Simulation summary

compound  space group  system  experimental value  functional  calculated min. direct gap [eV]
ordered Sb2Se2.5S0.5  Pmn2_1, #31  -  -  HSE06@PBE  1.261
MgBe2As2 (11-20)  P-3m1, #164  15.1 Å slab  -  PBEsol  0.599
wurtzite BP  P63mc  (10-10) surface, 13.8 Å film  BP (F-43m): smallest direct gap 4.25 eV (film, photo- and electroreflectance)  PBEsol  1.319
ordered In0.5Ga0.5Se  P-3m1, #164  two-dimensional crystal, 1 layer thick  -  HSE06@PBE  2.429
hexagonal GeO2  -  -  band gap 6.6 eV (hexagonal, quartz type)  HSE06@PBE  4.935
InGa2Al3As6 (010)  Cm, #8  18.3 Å slab  -  HSE06@PBE  1.750
zinc-blende InP  F-43m  (110) surface, 16.8 Å film  bulk InP (F-43m): band gap 1.3 eV (300 K)  HSE06@PBE  1.448
TlInAl2Br8  P-1  -  -  rev-vdW-DF2  2.239
ordered Ga0.5Al0.5N (11-20)  P3m1, #156  7.9 Å slab  -  HSE06@PBE  3.438
BaThTe4 (110)  C2/m, #12  11.4 Å slab  -  r2SCAN  1.506
AlSb (110)  F-43m, #216  8.8 Å slab  AlSb (F-43m): smallest direct gap 2.22 eV (single crystal, 300 K, p-type, electroreflectance)  HSE06  1.900
Li3Bi (0001)  P6_3/mmc, #194  8.5 Å slab  -  PBE  0.969
InGaAlAs3 (11-20)  P3m1, #156  6.2 Å slab  -  HSE06  1.274
GaS  R-3m, #166  two-dimensional crystal, 2 layers thick  GaS (3-layer polytype, R-3m): band gap 2.55 eV (film, room-temperature photoluminescence)  HSE06@PBE  2.871
Mg5ZnO6  Cmmm, #65  -  -  r2SCAN  4.753
SnO2 (0001)  P3_121, #152  10.4 Å slab  SnO2 (P42/mnm): band gap 3.6 eV (n-type)  HSE06@PBE  3.380